Calculated properties

Formula	Space group	Case	Theory	Result	measured
ThFe4Al8	#12	-	r2SCAN	unit-cell edge length a 10.15 Å; unit cell dimension b 8.835 Å; c 4.996 Å	-
ZnHgSeTe	R3m	-	r2SCAN	unit-cell edge length a 4.319 Å; c 21.52 Å; calculated density 6.773 g/cc; mean nearest-neighbor separation 2.611 Å; minimum nearest-neighbour distance 2.580 Å	-
KLiTe	#129	Ba incorporated on the K sublattice, 1 in 8	PBEsol	unit-cell edge length a 4.786 Å; c 7.662 Å; average distance from the dopant site to its 9 nearest neighbors 3.519 Å; relative variation of the volume per atom 0.691 %	-
NaCl-type SrO	-	-	PBE	unit-cell edge length a 5.205 Å; calculated density 4.880 g/cc; mean nearest-neighbor separation 2.603 Å; minimum nearest-neighbour distance 2.603 Å	a = 5.13 Å (NaCl type (B1)), density = 4.99 g/cm³ (rock salt, 300 K, X-ray density)
Ga2AlN3	#156	C incorporated on the N sublattice (next to 3 Al and 1 Ga), 1 in 12	PBE	unit-cell edge length a 3.192 Å; c 7.849 Å; average distance from the dopant site to its 4 nearest neighbors 1.980 Å; relative variation of the volume per atom 1.336 %	-
WMoGeSi3	Amm2	-	PBE	unit-cell edge length a 4.602 Å; unit cell dimension b 4.601 Å; c 7.968 Å; calculated density 8.597 g/cc; mean nearest-neighbor separation 2.621 Å; minimum nearest-neighbour distance 2.595 Å	-
LiAg3I4	#215	Cd incorporated on the Li sublattice, 1 in 4	PBEsol	unit-cell edge length a 6.463 Å; average distance from the dopant site to its 4 nearest neighbors 3.007 Å; relative variation of the volume per atom 2.049 %	-
ordered Na0.5Li0.5C	#5	-	PBE	unit-cell edge length a 6.532 Å; unit cell dimension b 6.174 Å; c 9.541 Å	-
monoclinic Na2CO3	-	-	PBEsol	unit-cell edge length a 8.851 Å; unit cell dimension b 5.292 Å; c 6.014 Å; calculated density 2.564 g/cc; mean nearest-neighbor separation 1.673 Å; lattice parameter β (conventional cell) 102.9 degrees	a = 8.905, b = 5.237, c = 6.045 Å (on the paper's own axes), density = 2.533 g/cm³ (given as specific gravity)
delafossite CuInO2	#166	-	PBE	unit-cell edge length a 3.360 Å; c 17.47 Å; calculated density 6.138 g/cc; mean nearest-neighbor separation 1.938 Å; minimum nearest-neighbour distance 1.846 Å	a = 3.29, c = 17.39 Å (3-layer polytype, powder)
ordered Mg0.5Zn0.5O	#156	Fe incorporated on the Zn sublattice (site 1 of 2), 1 in 8	PBEsol	unit-cell edge length a 3.266 Å; c 10.31 Å; average distance from the dopant site to its 4 nearest neighbors 1.970 Å; relative variation of the volume per atom 0.318 %	-
Li4CaN2	#141	-	PBEsol	unit-cell edge length a 3.738 Å; c 25.31 Å; calculated density 1.800 g/cc; mean nearest-neighbor separation 2.017 Å; minimum nearest-neighbour distance 1.870 Å	-
Nb2CN	#44	B incorporated on the C sublattice, 12.5% B	r2SCAN	unit-cell edge length a 3.011 Å; unit cell dimension b 5.730 Å; c 5.219 Å; average distance from the dopant site to its 6 nearest neighbors 2.274 Å; relative variation of the volume per atom 0.711 %	-
IrCo2NiAl4	P4/mmm	Pd substituting for Ni, 1 in 4	PBEsol	unit-cell edge length a 2.909 Å; c 11.45 Å; average distance from the dopant site to its 14 nearest neighbors 2.690 Å; relative variation of the volume per atom 1.279 %	-
Ba2TiRuO6	#225	vanadium incorporated on the Ti sublattice, 1 in 4	PBEsol	unit-cell edge length a 7.919 Å; average distance from the dopant site to its 6 nearest neighbors 1.939 Å; relative variation of the volume per atom -0.690 %	-
rock-salt YAs	#225	-	PBEsol	unit-cell edge length a 5.746 Å	a = 5.786 Å (NaCl type)
ordered HgSe0.5Te0.5	#156	-	PBEsol	unit-cell edge length a 4.470 Å; c 7.321 Å; calculated density 7.968 g/cc; mean nearest-neighbor separation 2.699 Å; minimum nearest-neighbour distance 2.655 Å	-
BiSbSeTe2	#160	-	PBE+D3(BJ)	unit-cell edge length a 4.245 Å; c 29.52 Å	-
Ga3Al4PAs6	#8	-	PBEsol	unit-cell edge length a 6.911 Å; unit cell dimension b 3.990 Å; c 22.91 Å	-
WO3	Cmcm	Ta substituting for W, under +2.4% of biaxial strain in the (010) plane, 25% Ta	PBE	unit-cell edge length a 5.645 Å; unit cell dimension b 5.432 Å; c 7.718 Å; average distance from the dopant site to its 6 nearest neighbors 1.997 Å; relative variation of the volume per atom 0.233 %	-
RuCuAl4	R-3m	Zn substituting for Cu, 25% Zn	PBE	unit-cell edge length a 4.135 Å; c 20.51 Å; average distance from the dopant site to its 8 nearest neighbors 2.617 Å; relative variation of the volume per atom 1.175 %	-
ScHfSi	#194	-	PBEsol	unit-cell edge length a 4.660 Å; c 5.726 Å; calculated density 7.756 g/cc; mean nearest-neighbor separation 2.748 Å; minimum nearest-neighbour distance 2.691 Å	-
hexagonal GaP	-	-	PBE	unit-cell edge length a 3.881 Å; c 6.395 Å; calculated density 4.008 g/cc; mean nearest-neighbor separation 2.381 Å; average nearest-neighbor distance around P (CN = 4) 2.384 Å	GaP (F-43m): density = 4.13 g/cm³ (theoretical density); GaP (P63mc): a = 3.839, c = 6.34 Å (nanostructure, powder X-ray diffraction)
HfTiC2	C2/m	Nb substituting for Ti, 25% Nb	PBEsol	unit-cell edge length a 10.50 Å; unit cell dimension b 3.169 Å; c 5.484 Å; average distance from the dopant site to its 6 nearest neighbors 2.229 Å; relative variation of the volume per atom 1.011 %	-